Compound & Space group & Case & Theory & Remark & Result & experiment \\
\hline
CaCu6As2 & P4/mmm & +1.12% shear strain between [110] and [001] & r²SCAN & - & average nearest-neighbor distance 2.503 Å & - \\
Cu2HgPbS2Se2 & Fmm2 & - & SevenNet-0 (machine-learned potential) & - & formation energy -0.21 eV/atom & - \\
ScMoN2 & R-3m & - & vdW-DF-cx & doubtful: it includes the strain energy of another functional's geometry & formation energy -1.60 eV/atom & - \\
SbOBr & P4/nmm & - & LDA & - & calculated band gap 1.38 eV & - \\
CaAg6Ge2 & P4/mmm & -1% equibiaxial strain in (001) & LDA & - & density of electronic states g(E) within roughly 0.2 eV on either side of the Fermi level 0.310 states/eV per atom & - \\
InNiF3 & Pm-3m & - & r2SCAN0 & - & calculated band gap 4.29 eV & - \\
CoPt2In3 & P-3m1 & - & MS1 & - & density of electronic states g(E) within roughly 0.2 eV on either side of the Fermi level 0.300 states/eV per atom; spin polarization ratio near the Fermi energy -8.31 %; maximum site-projected spin moment 1.742 μB & - \\
anorpiment (arsenious sulfide) & P-1 & P = 2 GPa & PBEsol+D3(BJ) & - & hole effective mass mh* harmonically averaged over directions 0.836 mₑ & - \\
Zr3TiC2In2 & P3m1 & - & r²SCAN & - & formation energy -0.83 eV/atom & - \\
C6H6BrN & P21/m & - & PET-OMat-S+D3(BJ) (machine-learned potential) & - & formation energy -0.08 eV/atom & - \\
MnRhNiIn & Pmmm & - & LDA & - & MAE (positive for easy axis) -0.078 meV per atom; uniaxial magnetocrystalline anisotropy constant Ku (positive for easy axis) -0.907 MJ/m³; orbital part of the moment on the most strongly magnetic element 0.021 μB; νH 0.326; longitudinal acoustic velocity (polycrystalline average) 5.316 km s⁻¹; aggregate shear-wave velocity VS 2.704 km s⁻¹ & - \\
Sc3Co4Cu & R-3m & - & MS1 & - & density of electronic states g(E) within roughly 0.2 eV on either side of the Fermi level 0.661 states/eV per atom & - \\
NiRu3Co2 & Amm2 & - & r²SCAN & - & density of electronic states g(E) within roughly 0.2 eV on either side of the Fermi level 1.062 states/eV per atom; spin polarization ratio near the Fermi energy -5.40 %; maximum site-projected spin moment 1.831 μB & - \\
Be3ZnTe3S & Imm2 & Cm order with 42% unlike pairs & LDA & doubtful: it includes the strain energy of another functional's geometry & formation energy -0.47 eV/atom & - \\
CeRuAsO & P4/nmm & - & r²SCAN & - & density of electronic states g(E) within roughly 0.2 eV on either side of the Fermi level 0.603 states/eV per atom; spin polarization ratio near the Fermi energy 63.84 %; polycrystalline shear modulus in the Voigt-Reuss-Hill approximation 56.64 GPa; VRH Young's modulus 144.2 GPa; elastic stiffness c11 220.7 GPa; elastic stiffness c12 93.31 GPa & - \\
InFeB2O6 & R-3 & parallel magnetic moments & r²SCAN & - & calculated band gap 1.72 eV & - \\
rock-salt strontium monoxide & - & - & MACE-MPA-0 (machine-learned potential) & - & formation energy -2.86 eV/atom & formation enthalpy -141.1 kcal/mol (NaCl type) \\
C2Cl2FNS & P212121 & - & HSE06+D3 & - & a-axis length 5.974 Å; lattice parameter b 8.436 Å; lattice constant c 11.61 Å; calculated density 1.816 g cm⁻³; average nearest-neighbor distance 1.455 Å; shortest Cl–neighbor distance in the first coordination shell 1.744 Å & a = 5.933, b = 8.387, c = 11.57 Å (193 K, diffraction, on the paper's own axes) \\
hafnium tritelluride & P4/nmm & - & r²SCAN & - & atomic volume 28.9 Å³ per atom & - \\
lanthanum zirconium oxide pyrochlore & - & - & HSE06 & - & me* 0.86 mₑ & - \\
ScSnN & P-6m2 & - & PBEsol & - & formation energy -0.86 eV/atom & - \\
KLaSn2O6 & P4/mmm & - & r²SCAN & - & calculated min. direct gap 2.843 eV & - \\
Ge3Si4C3 & R3m & P = 1.5 GPa & r²SCAN & - & atomic volume 14.8 Å³ per atom & - \\
Cd4OS3 & Pmn21 & -1.5% uniaxial strain along [100] & SevenNet-l3i5 (machine-learned potential) & - & atomic volume 23.4 Å³ per atom & - \\